{"compound": "ordered Cs0.5K2.5P", "space_group": "P3m1", "method": "SCAN+rVV10", "volume [Å³/atom]": 35.9}
{"compound": "Li2SnF6", "space_group": "P-31m", "method": "HSE06", "volume [Å³/atom]": 10.9}
{"compound": "A15 V3Sn", "space_group": "Pm-3n", "method": "LDA", "volume [Å³/atom]": 14.3, "experiment": "volume 14.99 Å³/atom (diffraction)"}
{"compound": "Ni4LaGe", "space_group": "Cmmm", "method": "MACE-MPA-0 (machine-learned potential)", "volume [Å³/atom]": 14.9}
{"compound": "ordered Hf0.5Ti0.5Ag5", "space_group": "I4/mmm", "system": "+1% uniaxial strain parallel to [001]", "method": "r²SCAN+rVV10", "volume [Å³/atom]": 17.2}
{"compound": "TlBiF6", "space_group": "Fm-3m", "system": "+2.4% uniaxial strain parallel to [001]", "method": "PET-OMat-S (machine-learned potential)", "volume [Å³/atom]": 22.7}
{"compound": "Au6MnHf", "space_group": "C2/m", "system": "+2.4% uniaxial strain parallel to [010]", "method": "PET-OMat-S (machine-learned potential)", "volume [Å³/atom]": 17.9}
{"compound": "Zn2Mg2CaSrGe4", "space_group": "C222", "system": "+2% uniaxial strain parallel to [001]", "method": "r2SCAN", "volume [Å³/atom]": 21.3}
{"compound": "PbAl5Ni6", "space_group": "Cmmm", "method": "PBEsol", "volume [Å³/atom]": 12.6}
{"compound": "AlRh3Ce2", "space_group": "R-3m", "method": "PBEsol", "volume [Å³/atom]": 17.5}
{"compound": "BTe", "space_group": "Fmm2", "method": "vdW-DF3-opt1", "volume [Å³/atom]": 21.0}
{"compound": "LiNCO", "space_group": "R-3", "method": "r²SCAN+D3(BJ)", "volume [Å³/atom]": 12.6}
{"compound": "AlInScN3", "space_group": "P3m1", "system": "+1.2% uniaxial strain parallel to [0001]", "method": "SevenNet-l3i5 (machine-learned potential)", "volume [Å³/atom]": 13.8}
{"compound": "6R-tantalum diselenide", "system": "-0.5% uniaxial strain parallel to [11-20]", "method": "HSE06+D3(BJ)", "volume [Å³/atom]": 20.1, "experiment": "unstrained TaSe2 (P63/mmc): volume 21.75 Å³/atom (diffraction)"}
{"compound": "C6H4N2O4", "space_group": "P21/c", "method": "r²SCAN+D3(BJ)", "volume [Å³/atom]": 10.0, "experiment": "volume 10.37 Å³/atom (90 K, diffraction)"}
{"compound": "Al3AsS3", "space_group": "Cm", "method": "r2SCAN", "volume [Å³/atom]": 22.4}
{"compound": "Sn2Mo15Se19", "space_group": "R-3c", "method": "PBEsol", "volume [Å³/atom]": 21.3}
{"compound": "ordered Cd0.25Zn0.75O", "space_group": "P-4m2", "method": "PBEsol", "volume [Å³/atom]": 12.8}
{"compound": "Sn2NbSSe5", "space_group": "P3m1", "method": "r²SCAN+D3(BJ)", "volume [Å³/atom]": 24.2}
{"compound": "Al3CuCo4", "space_group": "P4mm", "method": "PBEsol", "volume [Å³/atom]": 11.8}
{"compound": "Sn3TiSSe7", "space_group": "Pm", "method": "rev-vdW-DF2", "volume [Å³/atom]": 24.8}
{"compound": "C10H10I4N2Zn", "space_group": "P2_1/c", "method": "rVV10", "volume [Å³/atom]": 15.8}
{"compound": "Ti2InN", "space_group": "P63/mmc", "system": "+3% biaxial strain in the (0001) plane", "method": "MS-PBEl", "volume [Å³/atom]": 14.9}
{"compound": "MoReNb4", "space_group": "Cmmm", "system": "at 3 GPa", "method": "PET-OMat-S (machine-learned potential)", "volume [Å³/atom]": 17.0}
{"compound": "ZnAsP", "space_group": "I2_12_12_1", "method": "PET-OMat-S (machine-learned potential)", "volume [Å³/atom]": 20.6}
{"compound": "krypton (Kr)", "space_group": "P6_3/mmc", "system": "at 0.5 GPa", "method": "LDA", "volume [Å³/atom]": 35.5}
{"compound": "Zr2N2Te", "space_group": "P63/mmc", "method": "PBEsol", "volume [Å³/atom]": 16.2}
{"compound": "Ti2WAl2", "space_group": "P4/mbm", "method": "HSE12s", "volume [Å³/atom]": 15.8}
{"compound": "Al2IrCoBe8", "space_group": "P-4m2", "system": "at 6 GPa", "method": "r2SCAN", "volume [Å³/atom]": 8.8}
{"compound": "strontium peroxide (SrO2)", "space_group": "I4/mmm", "method": "LDA", "volume [Å³/atom]": 13.2, "experiment": "volume 13.76 Å³/atom (diffraction)"}
{"compound": "AuMnF6", "space_group": "R-3", "method": "MACE-MPA-0 (machine-learned potential)", "remark": "doubtful: it relaxed to a cell whose proportions differ from the given one's by over 8%", "volume [Å³/atom]": 16.1}
{"compound": "4H hexagonal silver", "method": "EAM (force field)", "volume [Å³/atom]": 17.1, "experiment": "volume 18.04 Å³/atom (diffraction)"}